Q: What does r2SCAN+rVV10 give for the (112) surface of Mg3Rh2Cu2CdSb4 [P-4m2]?
A: The work function φ is 4.3 eV.

Q: What does r2SCAN give for CoNiSi2 [Pmn21] (remark: the magnetic order is undecided)?
A: The maximum local moment m_max is 0.17 μ_B, the saturation magnetic polarisation J_s is 0.04 T, the absolute spin polarisation at the Fermi level is 9 % and the energy of the lowest non-ferromagnetic order relative to the ferromagnetic state is 1 meV per magnetic atom.

Q: What does r2SCAN give for the hexagonal Mg₂Ni₃Pt (101̄1) surface [P6₃/mmc]?
A: The surface energy per unit area is 1.8 J/m².

Task: estimate the r2SCAN+U result for monoclinic Ni(NO₃)₂ [P2₁/c].
Answer: maximum local moment m_max 1.71 μ_B, saturation magnetic polarisation J_s 0.00 T and energy of the lowest non-ferromagnetic order relative to the ferromagnetic state -1 meV per magnetic atom

Task: estimate the r2SCAN+rVV10 result for Ni2Cu4InSb [P-4m2].
Answer: magnetic moment 0.0 Bohr magnetons per atom

Task: estimate the r2SCAN, against HSE06's band edges result for a hydrogen interstitial in tetragonal ordered Mg₀.₇₅Zn₀.₂₅Te [I4̄2m].
Answer: donor ionization energy ΔE_D from the conduction band edge 1.57 eV, E_A − E_V 1.37 eV, deepest defect level measured from the nearest band edge 1.37 eV and formation energy of interstitial H⁺ with the Fermi level at the valence band maximum 0.64 eV

Task: estimate the PBEsol ΔSCF, scaled to measurement result for Li2CaMgAl2N4 [Pc].
Answer: estimated position of the lowest-energy 4f–5d absorption of trivalent cerium 2.15 eV

Task: estimate the HSE06 result for orthorhombic Zn₄BeO₅ [Cmc2₁].
Answer: magnetic moment 0.0 Bohr magnetons per atom

Task: estimate the r2SCAN result for tetragonal Ta₈CoSiSb₄H₂ [I422] (face: (0 0 1)) (remark: with most of the surface rearranged).
Answer: Wulff-shape surface energy Σγ_hkl A_hkl/ΣA_hkl 1.00 J/m², flatness of the crystal's equilibrium form 1, equilibrium crystal shape (ECS) elongation 1.03, Wadell sphericity of the Wulff polyhedron 0.97, E_f of a 5 nm nanoparticle 0.180 eV/atom and proportion of the equilibrium crystal habit covered by {001} faces 6 %

Task: estimate the HSE06 result for monoclinic Ba₄Sr₃O₂(O₂)₅ [C2/c].
Answer: calculated electronic band gap 3.7 eV

Task: estimate the r2SCAN+rVV10 result for trigonal Be₃ZnPo₄ [P3m1].
Answer: ρ 7.27 g/cm3, energy relative to competing phases 25 meV per atom and crystal binding energy relative to isolated atoms 3.02 eV/atom

Q: What does r2SCAN give for tetragonal Mn₂Fe₂BAs₂ [I4/m]?
A: The mean atomic volume is 13 Å³ per atom.